zirconium arsenide (ZrAs2) (Pnma); MACE-MPA-0 (machine-learned potential); V/N 19.1 Å³/atom [experiment: volume 18.87 Å³/atom (diffraction)]
corundum-type In2O3; DFT-PBEsol; V/N 12.8 Å³/atom [experiment: volume 12.61 Å³/atom (diffraction)]